compound & space group & case & theory & remark & result & measured \\
\hline
orthorhombic ordered PdSn0.5Ge0.5 & Pmn2_1, no. 31 & uniaxial strain ε = -2% along [100] & r2SCAN & - & first-shell Sn bond distance (max.) 3.129 Å; ⟨ε⊥⟩ 0.830 % & - \\
antifluorite Li2Se & - & - & r2SCAN+D3(BJ) & - & V/N 17.5 Å³/atom & volume 18.05 Å³/atom (diffraction) \\
FeZn5O6 & Cm & - & MACE-MPA-0 (machine-learned potential) & without LO-TO splitting & highest optical phonon frequency at Γ 493 cm⁻¹ & - \\
CsCl-type TiRu & - & - & PBEsol & - & electronic density of states near the Fermi level (within about 0.2 eV) 0.268 states/eV per atom; mean magnitude of the group velocity on the Fermi surface 6.644 10⁵ m/s & - \\
tetragonal Pb2HfTiO6 & P4/mmm, no. 123 & - & MACE-MPA-0 (machine-learned potential) & - & frequency of the lowest Γ-point optical mode (negative values denote imaginary frequencies) -200.6 cm⁻¹ & - \\
orthorhombic TaNbMo2P4 & Imm2, no. 44 & biaxial ε∥ = -0.8%, (100) plane & PET-OMat-S (machine-learned potential) & - & V/N 15.1 Å³/atom & - \\
InBPSb & R3m & at 6 GPa & PBEsol & without LO-TO splitting & highest optical phonon frequency at Γ 722 cm⁻¹ & - \\
rhombohedral ordered Mg0.5Zn0.5O & R-3m, no. 166 & biaxial ε∥ = +0.8%, (0001) plane & HSE06@PBE & - & calculated VBM–CBM gap 4.39 eV & Mg0.5Zn0.5O (alloy): band gap 4.5 eV (film, metastable solid solution) \\